First-principles data

hexagonal CaCdPH [P6₃mc, #186], (0001) biaxial strain, ε = +1% / hybrid DFT (HSE06) / V/N 19.4 Å³ per atom
rhombohedral Tl₃AsSe₃ [R3m, #160], +2.25% axial strain in the [11̄00] direction / DFT-PBEsol (remark: doubtful) / mean clamped-ion dielectric constant 14.40 / long-wavelength index of refraction (isotropic average) 3.795 [observed: unstrained Tl3AsSe3 (R3m): refractive index = 3.15 (single crystal, at 3390 nm, light polarised perpendicular to [100])]
tetragonal Ta₈Ru₃Cu [P4/mmm, #123] / BEEF-vdW / theoretical bandgap energy 0.00 eV
C6H10F6N2Si [P2/c] / PET-MAD-S 1.6+D3(BJ) (machine-learned potential) / V/N 9.1 Å³ per atom [observed: volume = 9.40 Å³/atom (100 K, diffraction)]
monoclinic C₄H₁₂CuN₂O₄ [P2₁/c, #14], at 0.5 GPa / r2SCAN+D3(BJ) / net spin moment 0.04 Bohr magnetons per atom
tetragonal Rb₂TiWN₄ [I4̄, #82] / DFT (r2SCAN) / electron band mass 0.58 mₑ
hexagonal ZrAgSn [P6̄2m, #189] / hybrid DFT (HSE06) / theoretical bandgap energy 0.00 eV
monoclinic Sr₂SnH₈ [C2/m, #12] / revTPSS / ΔH_f -0.17 eV/atom